Simulation summary

DFT (PBEsol) predicts that TaCo2Al (P4/mmm) has a V/N of 12 A^3/atom. MACE-MPA-0 (machine-learned potential) gives CdIn2SiO6 (P-6m2) a V/N of 13 A^3/atom. DFT (PBEsol) gives Hf3ZrO8 (P-4m2) (-0.75% biaxial strain in the (100) plane) a V/N of 11 A^3/atom. DFT (PBEsol) gives zinc-blende GaP (F-43m) a V/N of 20 A^3/atom. As measured, it has a volume of 20.24 Å³/atom (diffraction). DFT (r2SCAN) predicts that cubic potassium hexachlorostannate(IV) has a V/N of 28 A^3/atom. Experiment gives K2SnCl6 (Fm-3m) a volume of 27.45 Å³/atom (diffraction). DFT (PBEsol) gives ReMoO6 (P4212) ((100) biaxial strain, ε = -1%) a V/N of 13 A^3/atom. DFT (PBE) gives SmTiCo11 (Imm2) a V/N of 13 A^3/atom. DFT (PBE) predicts that In2NP (R3m) has a V/N of 21 A^3/atom. DFT (PBE) predicts that cubic perovskite cesium calcium fluoride ((001) biaxial strain, ε = +2%) has a V/N of 20 A^3/atom. PET-OMat-S (machine-learned potential) predicts that sapphire (aluminium oxide) (3 GPa) has a V/N of 9 A^3/atom. Measurements on Al2O3 (R-3c) at ambient pressure find a volume of 8.49 Å³/atom (diffraction). DFT (r2SCAN) gives Cs2BaSnBr2Cl4 (I4/mmm) a V/N of 41 A^3/atom. PET-OMAD-S (machine-learned potential) gives Be5Zr (P6/mmm) a V/N of 10 A^3/atom. PET-OMat-S+D3(BJ) (machine-learned potential) predicts that In5P4As (I-4) has a V/N of 26 A^3/atom. DFT (PBE) predicts that Sn3Si7C2 (P3m1) (2 GPa) has a V/N of 21 A^3/atom. DFT (PBEsol) gives SiSn (Cm) ((001) biaxial strain, ε = +1.5%) a V/N of 27 A^3/atom. DFT (PBE) predicts that NbRe2 (I4/mmm) has a V/N of 16 A^3/atom.